Simulation summary

crystal  space group  system  theory  remark  volume [Å³ per atom]  experiment
Mg2CdZnS4  Cm  R3m-type ordering  PET-OMat-S (machine-learned potential)  -  23.1  -
Ga2PAs  Cm  -  GFN1-xTB (tight binding)  -  23.2  -
KLiMnO2  C2/m  ferromagnetic order  PBEsol  -  13.3  -
Ru  -  -0.8% isotropic strain within the (0001) plane  EAM (force field)  -  13.5  unstrained Ru (P63/mmc): volume = 13.55 Å³/atom (diffraction)
Hf2TaRu  P4/mmm  -  MACE-MPA-0 (machine-learned potential)  -  18.6  -
PdSnBiSb  Pm  -  PBEsol  -  30.7  -
Sc3VRu4  R-3m  -  PBEsol  -  15.1  -
TiFe3Al2  P4/mmm  -2.4% isotropic strain within the (001) plane  EAM (force field)  doubtful: it relaxed to a cell whose proportions differ from the given one's by over 8%  14.6  -
Al8N4AsP3  Cm  +2.25% axial strain in the [010] direction  PET-OMAD-S (machine-learned potential)  -  14.9  -
RhPdO2  R-3m  -0.8% axial strain in the [0001] direction  SOGGA  -  11.7  -
GaBiSe4  Cmmm  -  r2SCAN  -  27.3  -
Sr2VNbO6  C2/m  no spin  vdW-DF  -  12.8  -
zeta′-Au5Sn  -  +3% isotropic strain within the (0001) plane  PET-OMat-S (machine-learned potential)  -  19.2  unstrained Au5Sn (R32): volume = 17.88 Å³/atom (diffraction)
Tl2MoBr5I  I4mm  -  r2SCAN  -  33.0  -
MgAg2ZrSe4  I-4  -  r2SCAN  -  27.4  -
ZrTiTe4  P2/m  -  LDA  -  25.9  -
Ni5GaP  P4/mmm  -  HSE06  -  11.2  -
PtPd3Te2Se6  P1  -  PBEsol  -  20.5  -
CrAl12  Im-3  -  SevenNet-l3i5 (machine-learned potential)  -  16.2  -
Ti5S4Se6  C2/m  C2/m order with 23% unlike pairs  r²SCAN+D3(BJ)  -  20.7  -
Ti2SnS6  P-3m1  -  r²SCAN+rVV10  -  20.6  -
MnPt9Au2  P4/mmm  -  MACE-MPA-0 (machine-learned potential)  -  15.8  -
Ca2YO3  P-3m1  -  MACE-MPA-0 (machine-learned potential)  -  14.6  -
B7NP6  I-4m2  -  PET-OMat-S (machine-learned potential)  -  10.9  -
Hg2Cd2SeTe3  P3m1  -  PBEsol  -  33.0  -
Sc2HfNiCu2Al3  Amm2  +2.4% isotropic strain within the (001) plane  r2SCAN  -  16.6  -
YbNi2Ge2  I4/mmm  +1.5% axial strain in the [001] direction  SevenNet-0 (machine-learned potential)  -  16.3  -
PtRh5Al6  Cmmm  -  PET-OMat-S (machine-learned potential)  -  13.7  -
BaLuCuFeO5  P4mm  -0.75% axial strain in the [110] direction  r2SCAN  not the ground state  12.7  unstrained BaLuCuFeO5 (P4mm): volume = 12.58 Å³/atom (diffraction)
GdI3O9  P21/c  -  CHGNet 0.3.0 (machine-learned potential)  -  15.9  volume = 15.49 Å³/atom (diffraction)
rhombohedral LaAlO3  R-3c  +2% biaxial strain in the (10-10) plane  PET-OMat-S (machine-learned potential)  -  11.4  unstrained LaAlO3 (R-3c): volume = 11.05 Å³/atom (diffraction)
Si4NbC3N2  R-3m  -  SevenNet-0 (machine-learned potential)  -  9.1  -